Task: estimate the r2SCAN+D4 result for tellurium-I (0001) (21.8 Å slab).
Answer: work function 4.88 eV
Measurements on Te (A8, P3121) find a work function of 4.76 eV (photoelectric).

Task: estimate the rev-vdW-DF2 result for InAg (100) (space group C2/m, No. 12) (14.4 Å slab).
Answer: work function 4.23 eV

Q: What does r2SCAN+rVV10 give for a 2D sheet of CdI2-type ferrous bromide (layer count 4)?
A: The work function is 5.26 eV.

Q: What does PBE give for Ti2HfN3 (10-10) (space group P-3m1, No. 164) (5.4 Å slab)?
A: The work function is 4.11 eV.

Q: What does PBEsol give for B2 nickel monoaluminide (110) (6.1 Å slab)?
A: The work function is 4.80 eV.
When it is measured, the work function is 4.81 eV (CsCl structure (B2), (110) face, photoemission low-energy cutoff).

Q: What does LDA give for a (110) film of MgO (about 14 Å thick, with Ni for the outermost Mg)?
A: The work function is 5.59 eV.

Q: What does PBEsol give for the (100) surface of Sn2SeTe (space group C2/m) (7.1 Å film)?
A: The work function is 4.18 eV.

Q: What does LDA give for the (010) surface of CoNiSi2 (space group Pmc21) (17.3 Å film)?
A: The work function is 4.12 eV.

Q: What does r2SCAN give for a 2D sheet of niobium disulphide (space group P6_3/mmc, No. 194) (layer count 3)?
A: The work function is 6.25 eV.

Task: estimate the PBEsol result for Se replacing P (site 5 of 6) in a sheet of ordered Ge0.5Si0.5P (with 16.7% selenium) (remark: doubtful).
Answer: work function 4.16 eV

Task: estimate the PBEsol result for CoBe (110) (space group Pm-3m, No. 221) (9.2 Å slab).
Answer: work function 4.91 eV

Q: What does PBE give for a 2D sheet of tantalum diselenide (space group C2/m, No. 12) (1 ML)?
A: The work function is 4.91 eV.
Experimentally, TaSe2 (P63/mmc) has a work function of 5.5 eV (film, 4 layers, in-situ ultraviolet photoemission).

Task: estimate the LDA result for a 2D sheet of graphite (carbon) (space group P6_3/mmc, No. 194) (layer count 3) (remark: doubtful).
Answer: work function 4.58 eV
In experiments on C (graphene, P63/mmc), the work function is 4.34 eV (monolayer, film).

Q: What does PBE give for the (100) surface of HfCoNiSi2 (space group I-4m2) (5.5 Å film)?
A: The work function is 4.34 eV.

Q: What does PBEsol give for a (001) thin film of titanium disilicide (≈7 Å thick, Si → Al substitution at the outermost Si sites)?
A: The work function is 4.49 eV.

Task: estimate the LDA result for the (001) surface of B20 CoSi (space group P213) (11.0 Å film).
Answer: work function 4.76 eV
In experiments on CoSi (P213), the work function is 4.87 eV (polycrystal).

Q: What does PBE give for NiCoMo2 (110) (space group Pmmm, No. 47) (8.6 Å slab)?
A: The work function is 4.90 eV.

Q: What does optB88-vdW give for ZrGa2-type Al2Ti (010) (12.0 Å slab)?
A: The work function is 4.52 eV.

Q: What does PBE give for half-Heusler SnPdZr (110) (6.7 Å slab)?
A: The work function is 4.10 eV.

Task: estimate the LDA result for I replacing Se (site 3 of 3) in a sheet of MoW2S3Se3 (with 16.7% iodine) (remark: doubtful).
Answer: work function 3.96 eV

Q: What does PBE give for a (10-10) thin film of zirconium monogermanide (≈10 Å thick, Ge → Si substitution at the outermost Ge sites)?
A: The work function is 4.36 eV.

Q: What does PBEsol give for the (110) surface of Co2NiGe (space group Fm-3m) (7.9 Å film)?
A: The work function is 4.94 eV.

Q: What does PBE give for CoMnLi2As2 (001) (space group P-4m2, No. 115) (18.7 Å slab) (remark: doubtful)?
A: The work function is 2.86 eV.

Task: estimate the revPBE result for hcp elemental silver (10-10) (space group P6_3/mmc, No. 194) (12.3 Å slab).
Answer: work function 4.23 eV
Measurements on Ag (phase not stated) find a work function of 4.46 eV (average over surfaces).